First-principles data

| Formula | Symmetry | System | lab value | Theory | Result |
|---|---|---|---|---|---|
| ordoñezite (zinc antimonate) | - | with r2SCAN cell and atomic positions | band gap = 3.31 eV (single crystal, 295 K, UV-vis absorption edge) | an optimally tuned hybrid with spin-orbit coupling | computed direct gap Eg^dir 3.48 eV |
| trigonal magnesium antimonide | - | - | formation enthalpy = -68.1 kcal/mol | RPBE | formation enthalpy -0.38 eV per atom |
| magnesium thiogallate | C2/c | - | - | HSE06+D3 | a-axis length 12.550 angstrom; lattice constant b 22.360 angstrom; c-axis lattice parameter 6.341 angstrom; angle between the a and c axes 108.76 degrees |
| tetragonal bismuth oxychloride | P4/nmm | - | - | PBE+D3 | ω_max(Γ) with LO-TO splitting 516 cm^-1 |
| AlB2-type scandium diboride | P6/mmm | - | Young's modulus = 480 GPa (experiment quoted from Levchenko et al.) | HSE06+D3 | polycrystalline shear modulus G 230 GPa; Young's modulus (isotropic average) 508 GPa; ν_iso 0.103; single-crystal elastic constant C11 567 GPa; single-crystal elastic constant C12 46.1 GPa; single-crystal elastic constant C13 67.2 GPa |
| Zr3Al | Pm-3m | - | a = 4.372 Å (Cu3Au type) | revPBE | a-axis length 4.404 angstrom |
| rhodochrosite (manganese carbonate) | R-3c | - | volume = 10.29 Å³/atom (295 K, diffraction) | optB88-vdW | cell volume per atom 10.2 Å³/atom |
| defect chalcopyrite HgIn2Te4 | - | - | band gap = 0.86 eV | HSE06, corrected for spin-orbit coupling | computed electronic band gap 1.00 eV |